DFT results

crystal, symmetry, system, functional, remark, result, experiment
rubidium thallium hydride (Rb4TlH5), R-3m, -, HSE06, -, "calculated direct gap E_g,dir 2.532 eV", -
C16H8Se3, P212121, -, HSE06+D3(BJ), -, "calculated direct gap E_g,dir 3.502 eV", -
C4H5NO3, P212121, at 4 GPa, HSE06+D3, -, "calculated direct gap E_g,dir 5.675 eV", -
S1 Se5 Sn2 Zr1, P3m1, -, HISS, -, "calculated direct gap E_g,dir 1.842 eV", -
Ga2S3, I41md, -2% uniaxial strain along [001], HSE06, -, "calculated direct gap E_g,dir 3.801 eV; strain-induced change in total energy 1.931 meV per atom; uniaxial stress σ (positive in tension) -1.177 GPa", "unstrained Ga2S3 (monoclinic, Cc): band gap = 3.05 eV (single crystal, 300 K, thermoreflectance)"
As1 Br6 In1 Rb2, R-3, -, HSE06, -, "calculated direct gap E_g,dir 1.107 eV; hole effective mass (harmonic mean over directions) 0.110 mₑ", -
O11 Sc2 Si4, P-1, at 3 GPa, DD-RSH-CAM, -, "calculated direct gap E_g,dir 8.567 eV", -
N4 Si1 Y2 Zn1, I-42m, -, r2SCANh, -, "calculated direct gap E_g,dir 2.850 eV", -
W3Se3S2Te, Cm, +6.75% shear strain between [100] and [010], GFN1-xTB (tight binding), doubtful: it relaxed to a cell whose proportions differ from the given one's by over 8%, "calculated direct gap E_g,dir 0.977 eV", -
Cu6SnMoS8, F-43m, at 2 GPa, LC-ωPBE, -, "calculated direct gap E_g,dir 6.759 eV", -
vanadium molybdenum oxide (V2MoO8), Cmm2, "+1.5% uniaxial strain along [100], other dimensions held", GW (G0W0@r2SCAN), -, "calculated direct gap E_g,dir 2.446 eV", -
Cd4 Hg2 S5 Se1, P3m1, -, HSEsol, -, "calculated direct gap E_g,dir 0.730 eV", -
C2H6Cl2SO, P21, -, HSEsol, -, "calculated direct gap E_g,dir 3.817 eV", -
As1 B3 In1 P3, Cm, -1% biaxial strain in the (001) plane, HSE06, doubtful, "calculated direct gap E_g,dir 0.712 eV", -
ordered Ge0.2Si0.8, Imm2, -, HSE06, -, "calculated direct gap E_g,dir 1.403 eV", -
C13H12Cl2N2OZn, P-1, -, vdW-DF-cx, -, "calculated direct gap E_g,dir 2.228 eV", -
lanthanum tin bismuth oxide (LaSn2BiO6), R-3, -, HSE06@PBE, -, "calculated direct gap E_g,dir 2.381 eV", -
C6H12N2PdS4, P-1, -, EV93, -, "calculated direct gap E_g,dir 2.468 eV", -
chalcopyrite AgGaS2, I-42d, -0.8% biaxial strain in the (110) plane, HSE06, -, "calculated direct gap E_g,dir 2.303 eV; hole effective mass (harmonic mean over directions) 0.569 mₑ; strain-induced change in total energy 1.005 meV per atom; ⟨σ_∥⟩ (tension positive) -0.862 GPa", unstrained AgGaS2 (I-42d): band gap = 2.75 eV (298 K)
rutile SnO2, P42/mnm, +1.6% uniaxial strain along [110], PBEsol, -, "calculated direct gap E_g,dir 0.926 eV", "unstrained SnO2 (tetragonal, P42/mnm): band gap = 3.6 eV"
S1 Se2, P21, -3.6% biaxial strain in the (001) plane, DD-PBE0, -, "calculated direct gap E_g,dir 2.313 eV", -
Sb2Ga3As5, Imm2, -, SG4, -, "calculated direct gap E_g,dir 0.788 eV", -
ordered Zr0.25Ti0.75O2, Pm, -1.2% uniaxial strain along [010], HSE06, -, "calculated direct gap E_g,dir 4.316 eV", -
rubidium gold selenide (RbAuSe), Cmcm, -, GW (G0W0@PBE), -, "calculated direct gap E_g,dir 3.098 eV", -
Ge2 O8 Ta1 Y1, I-4m2, +4.5% uniaxial strain along [001], HSE03, -, "calculated direct gap E_g,dir 4.598 eV", -
double perovskite Ca3WO6, -, at 4.5 GPa, RS-DDH, -, "calculated direct gap E_g,dir 5.556 eV", -
As1 I1 Te1, C2/m, -, B1WC, -, "calculated direct gap E_g,dir 1.436 eV", -
Ca2SiO4, P21/m, -, HSE06, -, "calculated direct gap E_g,dir 6.387 eV", -
LiGaCl4, I-4, -, GLLB-SC, -, "calculated direct gap E_g,dir 8.203 eV", -
C4H7I2NS2, Cc, at 10 GPa, PBEsol+D3, -, "calculated direct gap E_g,dir 1.858 eV", -
lead zirconium oxide (PbZrO3), Amm2, "+1.5% uniaxial strain along [001], other dimensions held", DD-r2SCANH, -, "calculated direct gap E_g,dir 4.622 eV", -
ThZrTiO6, Cm, +1.6% uniaxial strain along [100], DD-RSH-CAM+SOC, -, "calculated direct gap E_g,dir 6.492 eV", -